DFT results

According to a learned potential, quasi-harmonic to first order, on a structure that the potential relaxed and DFT didn't, tetragonal Ga5Si11As4 in P-4m2 has an orientationally averaged coefficient of linear thermal expansion α at 300 K from a machine-learned interatomic potential of 4.1 ppm/K, a mean linear thermal expansion coefficient from 300 to 1000 K predicted by a machine-learning potential of 5.0 ppm/K, a thermodynamic Grüneisen parameter at 300 K computed with a machine-learned interatomic potential of 0.63, a (∂P/∂T)_V at 300 K from a machine-learned interatomic potential of 1.06 MPa/K, a linear thermal expansion coefficient along the a axis at 300 K from a machine-learning potential of 3.8 ppm/K and an αb (300 K, MLIP) of 3.8 ppm/K. At the r²SCAN+rVV10 level, orthorhombic Ba3P4 in Fdd2 shows a largest principal effective mass of holes of 1.05 m₀, a vertical energy spacing from the valence band edge to the next band below of 0.31 eV, a minimum interband spacing to the next-higher band over near-edge electron states of 0.00 eV, a closest approach in energy of the top valence band to the next lower band around the VBM of 0.21 eV and a valence-band complexity factor of 0.90. According to DFT-r2SCAN, orthorhombic CaPd2H2 in Immm has a theoretical Eg of 0.00 eV. According to DFT-r2SCAN, SrCeV2O8 in I-4m2 has a magnetic moment per atom of 0.00 μ_B/atom. At the DFT-r2SCAN level, tetragonal ScCoC2 in P4/nmm shows a formation energy per atom of -0.35 eV atom⁻¹. According to r²SCAN+D4, monoclinic W2O5Cl2 in C2/m has a density of 5.39 g/cm³ and a ΔE vs. competing phases of 16 meV/atom. According to r²SCAN+rVV10, KH4ClF4 in I41/a has a magnetic moment per atom of 0.00 μ_B/atom. According to a fit to the RPA's screening (on r²SCAN's bands), orthorhombic ZnIBr in I2_12_12_1 has a reciprocal screening length of 1.18 Å⁻¹. Experimentally, GeI2 (P-3m1) has a formation enthalpy of -77.83 kJ/mol (powder, 298 K, solution calorimetry). According to r²SCAN+rVV10, GeI2 in Pnma has a formation energy per atom of -0.28 eV atom⁻¹. At the DFT-r2SCAN level, rhabdophane-type lanthanum(III) phosphate shows an isotope-pure κph at T = 300 K, averaged over directions (BTE, r2SCAN) of 4.18 W m-1 K-1 and a r2SCAN BTE 4ph share of heat-carrying phonon scattering at T = 300 K of 10 %. At the r²SCAN+rVV10 level, rhombohedral HgPt2Te2 in R-3m shows an average volume per atom of 22.7 A^3/atom. According to DFT-HSE06, NaBa3SbO6 in R-3c has a theoretical Eg of 4.75 eV. According to DFT-r2SCAN, Sc2WO6 in P21212 has a magnetic moment per atom of 0.00 μ_B/atom. At the DFT-r2SCAN level, rhombohedral InTi4N3 in R-3m shows an RMS Fermi velocity vF,rms of 2.92 10⁵ m/s. At the r²SCAN+rVV10 level, orthorhombic HfSnTe4 in Pmn2_1 shows a magnetic moment per atom of 0.00 μ_B/atom. According to DFT-r2SCAN, hexagonal MnRhAs in P-62m has an RMS Fermi velocity vF,rms of 2.45 10⁵ m/s and an ωp↑² − ωp↓² (↑ majority spin, ↓ minority spin) of 0.0 eV². According to DFT-r2SCAN, hexagonal CsKCO3 in P6_3/mmc has an average volume per atom of 17.6 A^3/atom. According to r²SCAN+rVV10, CdSnAsP in I212121 has a magnetic moment per atom of 0.00 μ_B/atom. At the DFT-r2SCAN level, Ti2Cu2SiP in Pmc21 shows a formation energy per atom of -0.69 eV atom⁻¹. At the DD-r²SCANH level, tetragonal BeC4O4 in I-4 shows a theoretical Eg of 6.01 eV. At the DFT-r2SCAN level, CsVF6 in R-3 shows a theoretical Eg of 3.73 eV. At the DFT-r2SCAN level, rhombohedral Ca3Cu2Al7 in R-3m shows an average volume per atom of 19.1 A^3/atom. According to DFT-r2SCAN, tetragonal NaCu4P2 in P4_2/mnm has a G of 52 GPa and an E of 134 GPa. According to DFT-r2SCAN, cubic Y2PdIn in Fm-3m has a solar absorptance of a flat surface of 49 %, a localised surface plasmon Q factor (−ε1/ε2) for 633 nm light of 0.00, a reflectivity at 633 nm of 42 %, a light transmittance τv of a layer of thickness 10 nm under daylight illumination of 43 %, a reflectance difference between polarizations at 633 nm of 0 points and an imaginary part of the interband dielectric function averaged over 800–2500 nm of 15.1.